Simulation summary

## Mo3Ta2S5Se5 (Cm, #8), two-dimensional crystal, 1 layer
r2SCAN results
remark: doubtful: it includes the strain energy of another functional's geometry
energy of formation: -0.93 eV per atom

## Sn6IrCu2Rh3Ba3 (F222, #22)
PBEsol results
remark: doubtful: it relaxed to a cell whose proportions differ from the given one's by over 8%
energy of formation: -0.45 eV per atom

## Bi2LaAlO6 (R3)
HSE06 results
energy of formation: -2.12 eV per atom

## Ga4Cu16Sc3Gd (P-43m, #215)
PET-OMat-S (machine-learned potential) results
energy of formation: -0.25 eV per atom

## TiNi2Si3 (I4/mmm)
r2SCAN results
energy of formation: -0.54 eV per atom

## SbAs3P12 (R3m, #160)
r2SCAN+D3(BJ) results
remark: doubtful: it includes the strain energy of another functional's geometry
energy of formation: 0.13 eV per atom

## Pd3Ta (P63/mmc, #194)
PET-OMat-S (machine-learned potential) results
energy of formation: -0.46 eV per atom
experiment: Pd3Ta (I4/mmm): formation enthalpy -144.4 kJ/mol (direct synthesis calorimetry at 1473 K)

## PtAlCuTi2 (Amm2, #38)
SOGGA11 results
remark: doubtful: it includes the strain energy of another functional's geometry
energy of formation: -0.52 eV per atom